Q: What does r2SCAN+rVV10 give for orthorhombic ZnSeO3 (space group No. 62)?
A: The volume is 11.3 Å³ per atom.
Experiment gives ZnSeO3 (Pbca) a volume of 13.40 Å³/atom (diffraction).

Task: estimate the r2SCAN+rVV10 result for tetragonal MgNiGe (space group No. 129).
Answer: volume 15.4 Å³ per atom
When MgNiGe (Pnma) is measured, the volume is 15.25 Å³/atom (293 K, diffraction).

Q: What does r2SCAN give for rhombohedral HfSnO3 (space group No. 160)?
A: The volume is 14.3 Å³ per atom.

Q: What does r2SCAN give for hexagonal LuRh6SiAs3 (space group No. 187)?
A: The volume is 15.1 Å³ per atom.

Task: estimate the r2SCAN result for LiPd3Sn2 (space group P6/mmm).
Answer: volume 19.8 Å³ per atom

Task: estimate the r2SCAN result for tetragonal LiSr2PdH6 (space group No. 123).
Answer: volume 11.2 Å³ per atom

Task: estimate the r2SCAN result for cubic LiIr2Si (space group No. 225).
Answer: volume 12.0 Å³ per atom

Q: What does HSE06+D3 give for trigonal Ca2MgAsI3 (space group No. 156)?
A: The volume is 32.4 Å³ per atom.

Q: What does PBEsol give for trigonal PtB (space group No. 164)?
A: The volume is 11.4 Å³ per atom.
When PtB (P63/mmc) is measured, the volume is 9.91 Å³/atom (diffraction).

Q: What does r2SCAN give for monoclinic CuNiS4 (space group No. 14)?
A: The volume is 15.7 Å³ per atom.

Task: estimate the r2SCAN result for cubic Na3AgIn2 (space group No. 227).
Answer: volume 26.5 Å³ per atom
In the lab, Na3AgIn2 (Fd-3m) shows a volume of 26.87 Å³/atom (diffraction).

Q: What does r2SCAN give for trigonal Na2ThF6 (space group No. 150)?
A: The volume is 13.1 Å³ per atom.

Task: estimate the r2SCAN result for orthorhombic BiAsO4 (space group No. 31).
Answer: volume 14.6 Å³ per atom
Experiment gives BiAsO4 (P21/c) a volume of 13.35 Å³/atom (diffraction).

Task: estimate the HSE06 result for tetragonal Na2Li2Cu2Se3 (space group No. 107).
Answer: volume 18.6 Å³ per atom

Task: estimate the r2SCAN result for tetragonal Ho2InGe2 (space group No. 127).
Answer: volume 22.2 Å³ per atom
Experimentally, it has a volume of 21.81 Å³/atom (120 K, diffraction).

Task: estimate the PBEsol result for NaSbS2 (space group R-3m).
Answer: volume 22.4 Å³ per atom
In experiments on NaSbS2 (P-1), the volume is 23.95 Å³/atom (diffraction).

Task: estimate the r2SCAN result for tetragonal LiPdTe (space group No. 129).
Answer: volume 19.5 Å³ per atom

Task: estimate the r2SCAN+rVV10 result for trigonal MgBe3Ge2O8 (space group No. 143).
Answer: volume 14.0 Å³ per atom

Q: What does r2SCAN give for tetragonal HfMoP (space group No. 139)?
A: The volume is 16.1 Å³ per atom.

Q: What does r2SCAN give for CaZnP2 (space group R-3m)?
A: The volume is 19.9 Å³ per atom.

Q: What does r2SCAN+rVV10 give for orthorhombic Rb2B4O7 (space group No. 43)?
A: The volume is 12.9 Å³ per atom.
Experiment gives Rb2B4O7 (P-1) a volume of 12.80 Å³/atom (diffraction).

Q: What does r2SCAN give for hexagonal Cu3P (space group No. 194)?
A: The volume is 12.5 Å³ per atom.
In experiments on Cu3P (P63cm), the volume is 12.48 Å³/atom (diffraction).

Q: What does r2SCAN+rVV10 give for BiTaO4 (space group C2/c)?
A: The volume is 13.7 Å³ per atom.
When BiTaO4 (Pnna) is measured, the volume is 13.72 Å³/atom (diffraction).

Q: What does r2SCAN+rVV10 give for monoclinic CuTe2I (space group No. 14)?
A: The volume is 32.9 Å³ per atom.
Experiment gives it a volume of 30.99 Å³/atom (diffraction).